1. Sr$_2$CuO$_2$Br$_2$ (I4/mmm): DFT-PBE net magnetic moment μ 0.00 μB/atom
2. rhombohedral BiFeO3 (R3c): LAK elastic stiffness c33 141 GPa, elastic stiffness c44 21.8 GPa, elastic stiffness c66 55.8 GPa [lab value: C44 40 GPa (by acoustic pump-probe spectroscopy, on a single crystal)]
3. lithium gallium selenide (LiGaSe$_2$) (Pna2$_1$): DFT-PBEsol cell volume per atom 23.1 Å^3/atom [lab value: volume 22.98 Å³/atom (diffraction)]
4. SrMn2As2 (P-3m1): B3LYP cell volume per atom 24.7 Å^3/atom
5. schafarzikite (FeSb$_2$O$_4$): vdW-DF-cx (remark: in its own antiferromagnetic order) net magnetic moment μ 0.00 μB/atom
6. LiCa3OsO6 (R-3c): SCAN cell volume per atom 12.0 Å^3/atom [lab value: volume 12.17 Å³/atom (290 K, diffraction)]
7. Ni2ZrSn (Fm-3m): vdW-DF-cx cell volume per atom 15.2 Å^3/atom [lab value: volume 15.38 Å³/atom (diffraction)]
8. m-hafnium oxide: PBE+D3 lattice parameter a 5.127 Å, b-axis lattice constant 5.202 Å, c 5.306 Å, unit cell parameter beta 99.51 degrees [lab value: a = 5.116, b = 5.172, c = 5.295 Å (on the paper's own axes)]
9. α-germanium selenide, at the r2SCAN+rVV10 geometry: HLE17 computed electronic band gap 1.42 eV [lab value: band gap 1.16 eV (orthorhombic)]
10. chalcostibite copper antimony disulfide: DFT-PBE computed electronic band gap 0.78 eV [lab value: band gap 1.5 eV (direct, p-type)]
11. Y3Sc2Al3O12 (Ia-3d): DFT (r2SCAN) formation energy from the elements -3.72 eV per atom
12. galenobismutite (PbBi$_2$S$_4$): LAK (remark: it relaxed far from the starting structure) lattice parameter a 12.673 Å, b-axis lattice constant 4.119 Å, c 15.105 Å [lab value: a = 11.742, b = 4.081, c = 14.522 Å (diffraction, on the paper's own axes)]
13. cubic silver phosphate: DFT-PBE lattice parameter a 6.106 Å [lab value: a = 6.01 Å (H2_1, diffraction)]
14. barium chromate(V) (Ba$_3$Cr$_2$O$_8$) (R$\bar{3}$m): r²SCAN+U formation energy from the elements -2.69 eV per atom
15. hcp gadolinium (P6$_3$/mmc): DFT (r2SCAN) cell volume per atom 33.9 Å^3/atom [lab value: volume 33.05 Å³/atom (106 K, diffraction)]
16. beta-HfB$_2$O$_5$: B3LYP lattice parameter a 4.423 Å, b-axis lattice constant 6.941 Å, c 9.025 Å, unit cell parameter beta 90.60 degrees [lab value: a = 4.385, b = 6.906, c = 8.976 Å (X-ray diffraction, on the paper's own axes)]
17. α-KNO3 (Pnma): revPBE (remark: of the electrons alone, at long wavelengths) refraction index 1.39, double refraction 0.155 [lab value: refractive index 1.335 (at 589 nm, lower of two listed indices), size of the birefringence 0.172 (niter, single crystal, at 589 nm)]
18. europium gold antimonide EuAuSb (P6$_3$/mmc): LAK lattice parameter a 4.783 Å, c 8.632 Å [lab value: a = 4.669, c = 8.486 Å (diffraction)]
19. zinc arsenide (Zn$_3$As$_2$) (P4$_2$/nmc), structure relaxed at the r²SCAN level: r²SCAN0 computed direct band gap 1.48 eV [lab value: Zn3As2 (I41/acd): band gap 1.0 eV]
20. orthoferrite SmFeO$_3$: HSEsol formation energy from the elements -2.80 eV per atom [lab value: formation enthalpy -1355 kJ/mol (298.15 K, solid-state electrochemical cells and DSC)]
21. TbFeO3 (Pnma): r²SCAN+U (remark: 4f levels left out) computed direct band gap 2.68 eV
22. Heusler Pd$_2$ZrAl: vdW-DF-cx formation energy from the elements -0.82 eV per atom
23. skutterudite iridium triantimonide: hybrid DFT (HSE06) computed electronic band gap 0.74 eV
24. magnesium tantalate (MgTa$_2$O$_6$) (P4$_2$/mnm): DFT (r2SCAN) lattice parameter a 4.724 Å, c 9.191 Å [lab value: a = 4.713, c = 9.187 Å (trirutile)]
25. yttrium molybdenum oxide Y$_2$Mo$_4$O$_{15}$ (P2$_1$/c), structure relaxed at the r²SCAN level: r²SCAN0 computed electronic band gap 5.84 eV [lab value: optical gap 3.5 eV (roughly, from a Tauc plot for an indirect gap, at an unstated temperature, by diffuse reflectance, on a powder)]
26. Nb$_2$AlC MAX phase: vdW-DF3-opt2 bulk modulus B 181 GPa [lab value: bulk modulus 209 GPa (diamond-anvil cell X-ray diffraction)]
27. palladium(II) selenide (PdSe) (P4$_2$/mbc): vdW-DF-cx cell volume per atom 19.8 Å^3/atom [lab value: volume 19.50 Å³/atom (153 K, diffraction)]
28. tetragonal CsAuI$_3$ perovskite: B3LYP cell volume per atom 50.2 Å^3/atom [lab value: volume 41.49 Å³/atom (297 K, diffraction)]
29. A-type cerium(III) oxide: HSE06+D3 cell volume per atom 15.2 Å^3/atom [lab value: Ce2O3 (P321): volume 15.80 Å³/atom (diffraction)]
30. beryllium aluminate (BeAl$_2$O$_4$) (Pnma): DFT (r2SCAN) ε$_s$ 8.8 [lab value: static permittivity 8.93 (chrysoberyl)]
31. neodymium orthoferrite (NdFeO$_3$) (Pnma): HSE06+D3 (remark: in its own antiferromagnetic order; 4f moments left out) net magnetic moment μ 0.00 μB/atom
32. RhAs3 (Im-3): DFT (r2SCAN) formation energy from the elements -0.49 eV per atom